DFT results

When PdPtTe10 (space group P-1) is calculated with r2SCAN, the calculated band gap is 0.00 eV.

We ran PBEsol on LaAuO2 (space group R-3m) (+1% biaxial strain in the (0001) plane) and found that its volume is 19.1 Å³/atom.

When Pd$_6$AgAu$_3$Sn$_2$ (space group Cm) is calculated with MACE-MPA-0 (machine-learned potential), the transverse speed of sound in a polycrystal is 1.692 km/s and the elastic Debye temperature is 220.6 K.

We ran r2SCAN on YGa3N4 (space group Pmm2) (on the lattice of InGa3N4) (remark: without LO-TO splitting) and found that its highest zone-center phonon frequency is 724 cm-1.

We ran r2SCAN+D3(BJ) on tetradymite-type Bi2Te2Se (space group R-3m) (-3% uniaxial strain along [1-100]) and found that its lowest optical phonon at the zone centre (negative if imaginary) is 36.85 cm⁻¹.

We ran PBEsol+D3(BJ) on MgB$_2$F$_8$ (space group C2/m) and found that its volume is 11.0 Å³/atom.

We ran r2SCAN on BeCd$_2$O$_3$ (space group Imm2) ((001) in-plane biaxial strain of -0.8%) (remark: without LO-TO splitting) and found that its highest zone-center phonon frequency is 765 cm-1.

We ran HSE06 on MgCd$_2$Zn$_3$S$_6$ (space group Cm) and found that its formation energy is -0.99 eV/atom.

When Na2InGaSe4 (space group I-4) (at 1 GPa) is calculated with r2SCAN (remark: without LO-TO splitting), the highest zone-center phonon frequency is 257 cm-1.

When CaNiAuSi$_2$ (space group I$\bar{4}$m2) is calculated with PET-OMat-S (machine-learned potential), the lowest optical phonon at the zone centre (negative if imaginary) is 91.92 cm⁻¹.

When BiSbTe$_3$ (space group Pmn2$_1$) is calculated with M06, the calculated smallest direct gap is 1.662 eV.

We ran r2SCAN on HfMo3C4 (space group Cmmm) and found that its volume is 10.8 Å³/atom.

When CdRhNiPb (space group F$\bar{4}$3m) is calculated with HSE06, the lowest optical phonon at the zone centre (negative if imaginary) is 87.10 cm⁻¹.

We ran RPA@r2SCAN on YMgB$_4$ (space group P6/mmm) (superlattice with a 1 + 1 repeat) and found that its formation energy is -0.36 eV/atom.

When SnS2 (P-3m1) is measured, the highest zone-centre phonon is 339 cm⁻¹ (single crystal, room-temperature far-infrared reflectivity). We ran r2SCAN+D3(BJ) on SnS$_2$ (space group Fd$\bar{3}$m) (remark: without LO-TO splitting) and found that its highest zone-center phonon frequency is 326 cm-1.

We ran LDA on ordered In$_{0.75}$Al$_{0.25}$As$_{0.75}$Sb$_{0.25}$ (space group Pmm2) (remark: without LO-TO splitting) and found that its highest zone-center phonon frequency is 328 cm-1.